Computed values

Te4O9 (R-3, no. 148) by r2SCAN+rVV10 => lattice constant a 9.314 Å, lattice constant c 14.43 Å [expt.: a = 9.32, c = 14.486 Å (diffraction)]
LaAuBi2 (P4/nmm, no. 129), lutetium dopant on a lanthanum site, site fraction 1/8 by r²SCAN => lattice constant a 4.695 Å, lattice constant c 10.12 Å, mean distance from the doped site to its 12 nearest neighbours 3.326 Å, change in volume per atom -1.044 %
CdHg2SeTe2 (C2, no. 5), indium dopant on a mercury site (next to 2 Se and 2 Te), site fraction 1/10 by GGA-PBEsol => lattice constant a 6.412 Å, lattice constant b 19.05 Å, lattice constant c 4.490 Å, mean distance from the doped site to its 4 nearest neighbours 2.756 Å, change in volume per atom 0.673 %
Rb2LiAlH6 (Fm-3m, no. 225) by HSE => lattice constant a 8.066 Å, density 2.669 g/cm³, mean distance to the nearest neighbour 2.051 Å, shortest distance between two atoms 1.793 Å
ZrO2 (Pca2_1, no. 29) by HSE => lattice constant a 5.268 Å, lattice constant b 5.058 Å, lattice constant c 5.083 Å [expt.: a = 5.26, b = 5.068, c = 5.077 Å (diffraction, on the paper's own axes)]
Ta2WSe4Te2 (P3m1, no. 156), phosphorus dopant on a tellurium site (site 1 of 2), site fraction 1/8 by r2SCAN+rVV10 => lattice constant a 3.470 Å, lattice constant c 20.56 Å, mean distance from the doped site to its 3 nearest neighbours 2.380 Å, change in volume per atom -1.032 %
SrFeRhP2 (I-4m2) by r²SCAN => lattice constant a 3.859 Å, lattice constant c 11.78 Å, density 5.838 g/cm³, mean distance to the nearest neighbour 2.462 Å, mean distance from Sr to its 22 nearest neighbours 3.537 Å
cubic antiperovskite Ca3GeO (Pm-3m, no. 221), zirconium dopant on a calcium site, site fraction 1/21 by r²SCAN => lattice constant a 4.689 Å, mean distance from the doped site to its 2 nearest neighbours 2.353 Å, change in volume per atom -0.949 %
Nb4O5 (P4_2/nmc, no. 137), lutetium dopant on a niobium site, site fraction 1/16 by r²SCAN => lattice constant a 6.682 Å, lattice constant c 4.864 Å, mean distance from the doped site to its 5 nearest neighbours 2.177 Å, change in volume per atom 1.748 %
Pb3Sn2S3Se2 (Cm, no. 8), antimony dopant on a selenium site (next to 6 Pb), site fraction 1/6 by r²SCAN (remark: doubtful: the cells may differ in a second way, such as a distortion that only some of them made, so their differences needn't come from the stated change) => lattice constant a 7.363 Å, lattice constant b 4.250 Å, lattice constant c 17.60 Å, change in volume per atom 1.171 %
Fe3Co5 (P4mm) by r²SCAN => lattice constant a 2.819 Å, lattice constant c 11.36 Å
Mg2Fe3P (R-3m, no. 166), zinc dopant on an iron site, site fraction 1/12 by r²SCAN (remark: not the ground state) => lattice constant a 4.980 Å, lattice constant c 11.51 Å, mean distance from the doped site to its 12 nearest neighbours 2.710 Å, change in volume per atom 2.592 %